formula, space group, system, functional, remark, result, experiment
MgHfO3, R3c, -, "r2SCAN, from the elastic constants", -, longitudinal elastic wave velocity of the polycrystalline aggregate 6.43 km/s; polycrystalline shear wave velocity v_s 3.66 km/s; elastic Debye temperature 538 K, -
Mn2CoB2, P4/mbm, -, "r2SCAN, harmonic", -, "lowest Γ-point optical phonon frequency (r2SCAN, negative if imaginary) 217 cm^-1; highest Γ-point phonon frequency without LO-TO splitting (r2SCAN) 731 cm^-1; r2SCAN minimum phonon frequency ω_min over cell-doubling modes (< 0 if imaginary) 138 cm^-1; softest unstable phonon frequency calculated with the r2SCAN functional (negative, or 0 if there is none) 0 cm^-1; highest r2SCAN phonon frequency 731 cm^-1; centre of gravity of the r²SCAN vibrational density of states 365 cm^-1", -
LaSnO (201), P4/nmm, -, r2SCAN+rVV10, -, surface energy γ 0.8 J/m2, -
ordered Zr0.8Ti0.2N, R-3m, -, DFT-r2SCAN, -, "width of the transparency window above the lowest plasmon 0.00 eV; width of the spectral range with hyperbolic behavior 0.00 eV; chroma √(a*² + b*²) 16; perceptual lightness L* 95; red–green coordinate a* -4; b* color value (+ yellow, − blue) 15", -
Fe5GaGe2, Cmcm, -, DFT-r2SCAN, -, formation energy from the elements 0.0 eV atom⁻¹, -
CaAu4Si2, Cmmm, -, DFT-r2SCAN, -, rms electron velocity at the Fermi level 8.35 10⁵ m/s; plasma frequency for light polarized along a 6.35 eV; plasma frequency along the b axis 5.67 eV; unscreened plasma frequency along c 6.12 eV, -
NdNiBr, P-3m1, -, DFT-HSE06, 4f levels left out, calculated VBM–CBM gap 0.4 eV, -
Sr2ZnO3 (11-1), C2/c, -, DFT-r2SCAN, -, surface energy γ 1.0 J/m2, -
M'-yttrium orthotantalate, P2/c, -, Boltzmann equation in r2SCAN, -, "wave-like tunneling fraction of the lattice thermal conductivity at 300 K from the Boltzmann transport equation with r2SCAN 5.05 %; κ_L,max/κ_L,min at 300 K (r2SCAN, BTE) 1.67; lowest directional κ_L at 300 K (r2SCAN, phonon BTE) 4.73 W m-1 K-1; r2SCAN BTE mode-averaged phonon linewidth normalized by frequency at 300 K 1.86 %; κ_l,avg (300 K, phonon BTE, r2SCAN) 6.54 W m-1 K-1", -
BaSn3S4, P21/c, -, DFT-HSE06, -, calculated direct band gap 1.46 eV, -
Y2CS, R-3m, -, r2SCANh, -, calculated VBM–CBM gap 0.6 eV, -
MgZnTeSe, P3m1, -, DFT-r2SCAN, -, rigidity modulus 20 GPa; Young's modulus E 52 GPa, -
Sb2SeS2, Pnma, -, "an independent-particle absorption spectrum (r2SCAN, shifted to HSE06's gap)", -, calculated absorption onset relative to the band gap 0.23 eV; optical birefringence at 589 nm 0.930; index of refraction at 589 nm 3.77, -
Cu2MgIn2S5, C222_1, -, "r2SCAN with the gap of HSE06, with independent particles", -, film extinction coefficient at 248 nm 0.80; Re(ñ) of the film at 248 nm 2.72, -
Ag2ZnGeTe4, I-4, -, HSE06+D3, -, formation energy from the elements -0.2 eV atom⁻¹, -
Ca3YTi4O12, Pm, (100) surface, r2SCAN+rVV10, -, surface energy γ 1.6 J/m2, -
strontium metatantalate, Pnma, -, "r2SCAN, at 300 K with vibrations", -, "mean atomic volume at T = 300 K (r²SCAN, lattice vibrations included) 13.31 Å^3/atom", volume 13.12 Å³/atom (diffraction)
Au3Cd, Pm-3m, -, "the Boltzmann equation for a metal (on r2SCAN's electron-phonon coupling, with PBEsol's spin-orbit correction)", -, "electronic mean free path ℓ at T = 300 K from r²SCAN, with any spin–orbit coupling correction included 12.1 nm; intrinsic (phonon-limited) resistivity ρ_e-ph at T = 300 K (r²SCAN plus SOC correction, if any) 7.77 μΩ-cm; r2SCAN square-wire resistivity ρ (w = 8 nm, T = 300 K, any SOC correction included) 19.0 μΩ-cm; r2SCAN Drude scattering time τ of electrons at 300 K, including any SOC correction 9.2 fs; ρ_max/ρ_min over directions (r2SCAN, SOC-corrected where applicable) 1.00; r2SCAN electron-phonon resistivity at 300 K in the lowest-resistivity direction, including any SOC correction 7.77 μΩ-cm", -
strontium chlorovanadate, P6_3/m, -, DFT-r2SCAN, -, K_0 62 GPa, -
rutile-type palladium difluoride, P4_2/mnm, -, DFT-r2SCAN, -, formation energy from the elements -1.4 eV atom⁻¹, "formation enthalpy -495 kJ/mol (at 298 K, by solution calorimetry)"
stannite Cu2HgGeS4, I-42m, -, phonons at Γ and the response to a field (r2SCAN), -, total (electronic + ionic) dielectric constant passed to AMSET 15.3; effective polar optical phonon energy ħω_po 20 meV, -
Al2SiO4F2, Pnma, -, DFT-HSE06, -, volume 10 Å^3/atom, "volume 9.55 Å³/atom (293 K, diffraction)"
double perovskite Ba2ScNbO6, -, -, DFT-r2SCAN, -, electronic dielectric permittivity ε_el (r2SCAN meta-GGA) 4.76, -
Li2Sr2Ge5O13, P-1, temperature: 300, DFT-r2SCAN, -, "largest principal value of the r2SCAN BTE lattice thermal conductivity tensor at 300 K 1.59 W m-1 K-1; κ_L (avg., isotopically pure, 300 K, r2SCAN-BTE) 1.35 W m-1 K-1; r2SCAN BTE 4ph share of heat-carrying phonon scattering at T = 300 K 24.0 %; cutoff MFP giving half of the total lattice thermal conductivity at 300 K by the BTE with the r2SCAN meta-GGA 11.1 nm; lattice thermal conductivity along the a axis at 300 K from the Boltzmann transport equation with r2SCAN 1.40 W m-1 K-1; lattice thermal conductivity along the b axis at 300 K (BTE, r2SCAN) 1.07 W m-1 K-1", -